DFT-r2SCAN gives L10 NiPt (P4/mmm) (no spin) a theoretical energy gap of 0.00 eV. In experiments on Pt0.5Ni0.5 (alloy, disordered fcc, Fm-3m), the band gap is 0 eV (a metal, no gap).
DFT-r2SCAN gives LiRh<sub>2</sub>La<sub>2</sub> (#127) a ρ of 7.061 g/cm3, an average nearest-neighbor distance ⟨d<sub>NN</sub>⟩ of 2.914 Å, an a of 7.771 Å, a lattice constant c of 3.821 Å and a mean Li-site bond distance (CN = 4) of 3.003 Å.
PET-OMat-S (machine-learned potential) gives 4H-Au (#194) a lowest zone-center optical phonon frequency (negative if imaginary) of 20.34 cm^-1.
DFT (LDA) gives Zn4Ta2O9 (P-3c1) a m<sub>e</sub>* of 0.51 m_0.
PBE+U predicts that Co<sub>2</sub>K<sub>2</sub>Cs<sub>4</sub>O<sub>5</sub> (#12) has a total magnetic moment per atom of 0.00 Bohr magnetons per atom.
DFT-PBEsol predicts that WHfO<sub>5</sub> (#107) has a m<sub>e</sub>* of 0.44 m_0.
DFT-PBEsol predicts that NiPt<sub>2</sub>CoFe<sub>4</sub> (#38) ([001]–[010] shear strain: +3.6%) has a density of states within about 0.2 eV of the Fermi energy of 1.007 states/eV per atom, a degree of spin polarisation around E<sub>F</sub> of -47.30 %, a largest local spin magnetic moment μ<sub>spin</sub> of 2.650 μ_B, an energy relative to the unstrained structure of 3.348 meV/atom and a tangential stress of 2.311 GPa.
non-SCC DFTB (tight binding) gives beta-tridymite SiO2 (P63/mmc) (-1% biaxial strain in the (0001) plane) an atomic volume of 16.0 Å^3/atom. As measured, unstrained SiO2 (P63/mmc) has a volume of 15.23 Å³/atom (diffraction).
DFT-r2SCAN gives a sheet of Bi2Se2Te a CBM depth below vacuum of 4.57 eV.
DFT (LDA) predicts that WVO<sub>5</sub> (#38) has a total magnetic moment per atom of 0.09 Bohr magnetons per atom.
PET-OMAD-S+D3(BJ) (machine-learned potential) gives Al<sub>2</sub>ScYN<sub>4</sub> (#166) (remark: without LO-TO splitting) a maximum zone-center phonon frequency (no LO-TO splitting) of 725 cm^-1.
DFT-PBE predicts that Ga<sub>3</sub>ScO<sub>6</sub> (#8) has a m<sub>e</sub>* of 0.30 m_0.
SCAN gives CaF<sub>2</sub> (#26) (remark: doubtful: it includes the strain energy of another functional's geometry) an E<sub>form</sub> of -4.03 eV atom⁻¹. As measured, CaF2 (fluorite, Fm-3m) has a formation enthalpy of -1219.6 kJ/mol (298 K).
TASK predicts that ZnGeO<sub>3</sub> (#62) has a theoretical minimum direct band gap of 3.426 eV.
PBE+D3(BJ) predicts that MnReS4 (P-1) (-2.25% uniaxial strain along [001]) (remark: doubtful) has a m<sub>e</sub>* of 3.73 m_0.
DFT (LDA) gives CaSrF<sub>4</sub> (#123) an E<sub>form</sub> of -4.17 eV atom⁻¹.
LDA+U gives zinc-blende CdTe a Poisson's ratio (Hill) of 0.353, an aggregate compressional wave velocity V<sub>P</sub> of 3.315 km s⁻¹, a transverse elastic wave velocity in the polycrystal of 1.580 km s⁻¹ and an elastic-constant Debye temperature T<sub>D</sub> of 164.7 K. In experiments on it, the Poisson's ratio is 0.41 (zincblende), the longitudinal speed of sound is 3.4 km/s (zincblende, 300 K), the transverse speed of sound is 1.7 km/s (zincblende, 300 K) and the Debye temperature is 158 K.
optB86b-vdW gives Sn<sub>2</sub>Au<sub>3</sub>Ni<sub>3</sub> (#187) a theoretical energy gap of 0.00 eV.
PBEsol+U gives TiZnPr<sub>2</sub>O<sub>6</sub> (#225) an electronic DOS g(E<sub>F</sub>) of 2.082 states/eV per atom, a degree of spin polarisation around E<sub>F</sub> of 100 % and a largest local spin magnetic moment μ<sub>spin</sub> of 1.903 μ_B.
DFT-PBEsol gives Pb<sub>2</sub>BaSb<sub>2</sub> (#36) an atomic volume of 34.8 Å^3/atom.
DFT-r2SCAN gives Pt<sub>3</sub>FeNb<sub>2</sub> (#166) (remark: not the ground state) a total magnetic moment per atom of 0.67 Bohr magnetons per atom.
DFT-PBEsol gives HfZr3N4 (P-6m2) an a of 3.154 Å, a lattice constant c of 10.85 Å, a ρ of 9.027 g/cm3 and an average nearest-neighbor distance ⟨d<sub>NN</sub>⟩ of 2.265 Å.
PET-MAD-S 1.6 (machine-learned potential) gives Hf2ZrTiSi4 (Pm) an atomic volume of 16.6 Å^3/atom.
DFT-r2SCAN predicts that InSr<sub>2</sub>SbO<sub>6</sub> (#123) has an atomic volume of 13.7 Å^3/atom.
DFT-PBE predicts that AuPd<sub>6</sub>Mg (#123) ((110) in-plane biaxial strain of +4.5%) has a theoretical energy gap of 0.00 eV.
DFT-PBE gives NiMnPd<sub>2</sub>O<sub>4</sub> (#12) a theoretical energy gap of 0.00 eV.
DFT-PBEsol gives α-PbO2-type GeO2 (Pbcn) (remark: without LO-TO splitting) a maximum zone-center phonon frequency (no LO-TO splitting) of 784 cm^-1. Measurements on GeO2 (rutile, P42/mnm) find a highest zone-centre phonon of 870 cm⁻¹ (single crystal, nonpolarized backscattering Raman).
DFT-r2SCAN predicts that Sn<sub>4</sub>Pb<sub>2</sub>SSe<sub>5</sub> (#8) (ε_[001] = -1.5%, uniaxial) (remark: doubtful: the cell's symmetry or starting geometry may have kept it from a lower structure) has an atomic volume of 27.8 Å^3/atom.
DFT-PBE predicts that TaWGeSi3 (Amm2) has a density of states within about 0.2 eV of the Fermi energy of 0.244 states/eV per atom.
rigid-ion Morse (force field) gives Ba2TiSnO6 (P4/mmm) (+2% biaxial strain in the (100) plane) an energy relative to the unstrained structure of 10.52 meV/atom and an average in-plane stress (σ<sub>xx</sub> + σ<sub>yy</sub>)/2 (tensile > 0) of 6.084 GPa.
DFT-PBEsol predicts that Ga6AlP3As4 (R3m) (-3% uniaxial strain along [11-20]) has an atomic volume of 21.2 Å^3/atom.
DFT (LDA) predicts that Sn<sub>3</sub>S<sub>4</sub>Se<sub>2</sub> (#164) has a m<sub>e</sub>* of 0.32 m_0.